Simulation summary

In₃BN₄ (R3̄m, #166), external pressure of 6 GPa | r2SCAN | volume: 10.6 Å³/atom
ZrSn2S6 (R-3) | HSE06+D3(BJ) | volume: 21.9 Å³/atom
B₂NSb (R3m, #160) | PET-OMAD-S (machine-learned potential) | volume: 11.7 Å³/atom
Y₁₂TlSn₃ (P4/mmm, #123) | SevenNet-0 (machine-learned potential) | volume: 28.7 Å³/atom
Li2SrNb2O7 (I4/mmm), -0.5% biaxial strain in the (001) plane | PET-MAD-S 1.6 (machine-learned potential) | volume: 11.7 Å³/atom [measured: unstrained Li2SrNb2O7 (I4/mmm): volume = 11.76 Å³/atom (diffraction)]
PtAu₂AgIn₂ (R3m, #160), external pressure of 1.5 GPa | SevenNet-0 (machine-learned potential) | volume: 21.7 Å³/atom
Ca₄Ti₃O₁₀ (I4/mmm, #139) | PBEsol | volume: 11.7 Å³/atom
ScPtCo₂ (P4/mmm, #123), all spins aligned parallel | LDA | volume: 13.0 Å³/atom
C₁₂H₈Br₂AuN₄ (P1̄, #2) | r²SCAN+D3(BJ) | volume: 12.5 Å³/atom
La2BiTe (Cmme), +0.75% biaxial strain in the (001) plane | PET-OMat-S (machine-learned potential) | volume: 35.8 Å³/atom
Ti₃Mg (Pm3̄m, #221) | EAM (force field) | volume: 19.0 Å³/atom
NiTa₂Cl₁₂ (P1̄, #2), uniaxial strain ∥ [100]: -1.2% | r²SCAN+rVV10 | volume: 23.2 Å³/atom
Pb₂CdSSe₂ (I4mm, #107), +1.6% (001) biaxial strain | PBEsol | volume: 26.2 Å³/atom
InGa3PBi3 (Pmm2) | PBEsol | volume: 29.7 Å³/atom
K₂TeBrCl₅ (I4mm, #107), uniaxial strain ∥ [100]: +2.4% | PBEsol | volume: 29.2 Å³/atom
MgLaNi2Bi2 (P-3m1) | PBEsol | volume: 21.0 Å³/atom
carbon diselenide (Pbcn, #60) | HSE06+D3 | volume: 33.9 Å³/atom
Cd₂GeSiN₄ (I4̄2m, #121), +1.5% (001) biaxial strain | PBEsol | volume: 12.5 Å³/atom
NbW7 (P4/mmm), +3.6% uniaxial strain along [110] | PBEsol | volume: 16.1 Å³/atom
C₆H₂B₂F₂Se₄ (P1̄, #2) | r²SCAN+D3(BJ)-ATM | volume: 16.1 Å³/atom
Sn₂PbCdSe₄ (Cmmm, #65) | N12 | volume: 26.2 Å³/atom
BaRh₂Sn (P6₃/mmc, #194), -1% (101̄0) biaxial strain | HSE06 | volume: 24.1 Å³/atom
PbSn₄Se₅ (C2/m, #12), +1.2% (001) biaxial strain | GAM | volume: 31.5 Å³/atom
Mn₅NiCu₄ (P3m1, #156) | r2SCAN (remark: not the ground state; doubtful) | volume: 13.2 Å³/atom